Calculated properties

Q: What does r2SCAN give for Ag substituting for Au (site 4 of 4) in Ca3Au8Si3 (P-1) (1 in 16)?
A: The DOS within ~0.4 eV of EF is 0.344 states/eV per atom.

Task: estimate the HSE06 result for a neutral Fe vacancy (site 3 of 4) in Fe4Co5Ni7 (P2/m) (32-atom cell).
Answer: DOS within ~0.4 eV of EF 0.234 states/eV per atom, DOS spin polarization near EF -14.91 %, net magnetic moment of the simulation cell (spin only) 51.99 μB and maximum local spin moment 3.363 μB

Q: What does r²SCAN+rVV10 give for monoclinic Al5Ni2Ru3 (P2/m, No. 10)?
A: The DOS within ~0.4 eV of EF is 0.272 states/eV per atom.

Q: What does LDA give for Ba2MgSbO6 (Fm-3m)?
A: The DOS within ~0.4 eV of EF is 0.668 states/eV per atom.

Q: What does HSE06 give for tetragonal ZnNi2V (P4/mmm, No. 123)?
A: The DOS within ~0.4 eV of EF is 0.428 states/eV per atom.

Experiment gives FeNi (alloy, Fm-3m) an ordered moment of 2.6 μB (for Fe, neutron diffuse scattering).
Task: estimate the MS-PBEl result for tetrataenite (FeNi).
Answer: DOS within ~0.4 eV of EF 0.618 states/eV per atom, DOS spin polarization near EF -43.50 % and maximum local spin moment 2.738 μB

Task: estimate the mTASK result for a neutral vacancy on the lanthanum sublattice (5-fold site) in tetragonal La2Sb (P4/nmm, No. 129) (calculated in a cell of 24 atoms) (remark: doubtful: the run may have ended in a false, metastable or unconverged electronic or spin state).
Answer: DOS within ~0.4 eV of EF 0.726 states/eV per atom

Task: estimate the HSE06 result for hexagonal WTaSSe3 (P-6m2, No. 187).
Answer: DOS within ~0.4 eV of EF 0.330 states/eV per atom

Q: What does LDA give for rhombohedral Ge7Si6C3 (R3m, No. 160)?
A: The DOS within ~0.4 eV of EF is 0.120 states/eV per atom.

Q: What does HSE06 give for a neutral vacancy on the gallium sublattice in orthorhombic GaTi2Ge3 (Amm2, No. 38) (calculated in a cell of 54 atoms)?
A: The DOS within ~0.4 eV of EF is 0.307 states/eV per atom.

Q: What does r2SCAN give for Sn substituting for In in Cu3In (P63/mmc) (1 in 6)?
A: The DOS within ~0.4 eV of EF is 0.301 states/eV per atom.

Task: estimate the r²SCAN+SOC result for tetragonal ScY3La12 (P4/mmm, No. 123).
Answer: DOS within ~0.4 eV of EF 1.426 states/eV per atom

Task: estimate the SCAN+rVV10 result for triclinic PbAl7Cu4Ca (P1, No. 1) (dopants on mutually distant sites) (remark: doubtful: the cells may differ in a second way, such as a distortion that only some of them made, so their differences needn't come from the stated change).
Answer: DOS within ~0.4 eV of EF 0.276 states/eV per atom

Task: estimate the MS1 result for monoclinic CrNbHfN3 (C2/m, No. 12) (remark: not the ground state).
Answer: DOS within ~0.4 eV of EF 0.375 states/eV per atom, DOS spin polarization near EF 13.45 % and maximum local spin moment 2.698 μB

Task: estimate the mBEEF result for a chlorine dopant on a selenium site (4-fold site) in cubic AlW4Se8 (F-43m, No. 216) (1 out of 16) (remark: doubtful: the cells may differ in a second way, such as a distortion that only some of them made, so their differences needn't come from the stated change).
Answer: DOS within ~0.4 eV of EF 0.420 states/eV per atom

Q: What does r²SCAN+D3(BJ)-ATM give for a boron dopant on a carbon site in a sheet of Sc4C2F3 (1 out of 8)?
A: The DOS within ~0.4 eV of EF is 0.260 states/eV per atom.

Task: estimate the PBEsol result for monoclinic Cu3NiCo (Cm, No. 8).
Answer: DOS within ~0.4 eV of EF 0.857 states/eV per atom, DOS spin polarization near EF -37.45 %, Voigt–Reuss–Hill shear modulus 78.79 GPa, VRH-averaged elastic modulus E 208.2 GPa, maximum local spin moment 1.548 μB and polycrystalline Poisson's ratio ν (Hill average) 0.321

Task: estimate the HISS result for a neutral vacancy on the nickel sublattice (site 3 of 3) in tetragonal Ni3Si (I4/mmm, No. 139) (calculated in a cell of 32 atoms).
Answer: DOS within ~0.4 eV of EF 0.455 states/eV per atom

Q: What does AM05 give for orthorhombic ZnAu3Ba4 (Pmm2, No. 25)?
A: The DOS within ~0.4 eV of EF is 0.674 states/eV per atom.

Q: What does PBEsol give for a neutral O interstitial in TiNiAl2 (P3m1) (36-atom cell)?
A: The DOS within ~0.4 eV of EF is 0.661 states/eV per atom.

Q: What does LDA give for a cobalt dopant on an iridium site in cubic Cu4IrHf (F-43m, No. 216) (1 out of 4)?
A: The DOS within ~0.4 eV of EF is 0.648 states/eV per atom, the DOS spin polarization near EF is -9.26 %, the net magnetic moment of the simulation cell (spin only) is 0.663 μB and the maximum local spin moment is 0.614 μB.

Task: estimate the r²SCAN+SOC result for a hafnium dopant on a tantalum site (site 4 of 4) in trigonal Cr2Ta4C3 (P3m1, No. 156) (1 out of 16).
Answer: DOS within ~0.4 eV of EF 0.419 states/eV per atom

Task: estimate the r2SCAN result for a hafnium dopant on a titanium site in tetragonal Sn2V5Ti (P-4m2, No. 115) (1 out of 4).
Answer: DOS within ~0.4 eV of EF 1.266 states/eV per atom

Q: What does r2SCAN give for a zirconium dopant on a titanium site (14-fold site) in trigonal Sn7Ti10 (P-31m, No. 162) (1 out of 20)?
A: The DOS within ~0.4 eV of EF is 0.818 states/eV per atom.

Q: What does PBEsol give for an aluminum dopant on an indium site in D019 InTi3 (P63/mmc, No. 194) (1 out of 6) (remark: doubtful: the average over energy may be far from the value at the Fermi level itself, and can even change the other way)?
A: The DOS within ~0.4 eV of EF is 1.214 states/eV per atom.

Q: What does PBEsol give for a neutral vacancy on the arsenic sublattice (site 2 of 2) in orthorhombic Sc4As3Se (Cmmm, No. 65) (calculated in a cell of 32 atoms)?
A: The DOS within ~0.4 eV of EF is 0.331 states/eV per atom.

Q: What does LDA give for a nitrogen dopant on a boron site in cubic YB6 (Pm-3m, No. 221) (1 out of 48)?
A: The DOS within ~0.4 eV of EF is 0.141 states/eV per atom.

Task: estimate the r²SCAN-L result for tetragonal Ag3PdLa4 (P4/mmm, No. 123).
Answer: DOS within ~0.4 eV of EF 1.030 states/eV per atom

Q: What does HSE06 give for a tin dopant on an antimony site in tetragonal Nb2TiSb (P42/mmc, No. 131) (1 out of 8)?
A: The DOS within ~0.4 eV of EF is 0.814 states/eV per atom.

Task: estimate the rMS-RPBEl result for a neutral vacancy on the molybdenum sublattice in hexagonal Mo2TaCN2 (P-6m2, No. 187) (calculated in a cell of 24 atoms).
Answer: DOS within ~0.4 eV of EF 0.286 states/eV per atom

Task: estimate the r2SCAN result for an aluminum dopant on a gallium site in rhombohedral GaPd2RhSc4 (R-3m, No. 166) (1 out of 4).
Answer: DOS within ~0.4 eV of EF 0.561 states/eV per atom

Task: estimate the HSE06 result for cubic Al4CuNi3 (Im-3m, No. 229).
Answer: DOS within ~0.4 eV of EF 0.253 states/eV per atom